DFT-PBEsol predicts that zincblende zinc selenide [No. 216] (+2% [111] uniaxial strain) has a bulk modulus of 63 GPa. Experiment gives unstrained ZnSe (F-43m) a bulk modulus of 62.4 GPa.
DFT-PBEsol predicts that rocksalt scandium arsenide [No. 225] has a bulk modulus of 93 GPa.
r2SCAN+rVV10 predicts that InGaTe2 [P4/mmm] has a bulk modulus of 51 GPa.
DFT-PBEsol predicts that rocksalt titanium carbide [No. 225] has a bulk modulus of 266 GPa. Measurements on TiC (Fm-3m) find a bulk modulus of 240 GPa.
DFT-r2SCAN gives antiperovskite Ca3GeN a bulk modulus of 61 GPa.
DFT-r2SCAN gives Ti2NbAl5 [No. 123] a bulk modulus of 125 GPa.
DFT-PBEsol gives inverse perovskite La3InN a bulk modulus of 72 GPa.
DFT-PBEsol gives Ga2AlN3 [I-4m2] a bulk modulus of 194 GPa.
DFT-r2SCAN gives HfWN [No. 156] a bulk modulus of 262 GPa.
DFT-PBEsol predicts that GaAl3As4 [No. 115] has a bulk modulus of 72 GPa.
DFT (LDA) gives In2PSb [No. 115] a bulk modulus of 58 GPa.
DFT-PBEsol gives B3 beryllium telluride (4 GPa) a bulk modulus of 77 GPa. As measured, BeTe (zinc blende (B3), F-43m) at ambient pressure has a bulk modulus of 66.8 GPa (powder, 300 K).
SevenNet-0 (machine-learned potential) gives ZrRuNiSi2 [I-4m2] a bulk modulus of 171 GPa.
DFT (LDA) predicts that rock-salt RbH [Fm-3m] has a bulk modulus of 18 GPa. When it is measured, the bulk modulus is 10 GPa (powder, high-pressure X-ray diffraction).
DFT-PBEsol predicts that dolomite (CaMgC2O6) has a bulk modulus of 97 GPa. As measured, it has a bulk modulus of 94.9 GPa (dolomite, single crystal, 298 K, adiabatic).
r2SCAN+rVV10 predicts that HgF2 [Fm-3m] has a bulk modulus of 111 GPa. In the lab, it shows a bulk modulus of 94.4 GPa (powder, high-pressure X-ray diffraction).
DFT-PBEsol gives zincblende cadmium telluride [No. 216] (-1% (001) biaxial strain) a bulk modulus of 43 GPa. As measured, unstrained CdTe (F-43m) has a bulk modulus of 42.1 GPa.
DFT-PBEsol predicts that TaTiNbN3 [No. 107] has a bulk modulus of 330 GPa.
DFT-PBEsol gives hcp scandium a bulk modulus of 57 GPa. In the lab, it shows a bulk modulus of 56.6 GPa (hexagonal).
PET-OMat-S (machine-learned potential) gives Ga2AlP2Sb [No. 119] a bulk modulus of 64 GPa.
DFT-PBEsol predicts that AuAlGa [No. 216] (1/1 SL) has a bulk modulus of 105 GPa.
vdW-DF-cx predicts that Li4HI3 [No. 221] has a bulk modulus of 22 GPa.
DFT-PBEsol predicts that V3S2 [No. 155] has a bulk modulus of 167 GPa.
DFT-PBEsol predicts that rock-salt SrSe [Fm-3m] has a bulk modulus of 46 GPa. When it is measured, the bulk modulus is 43 GPa (rock-salt).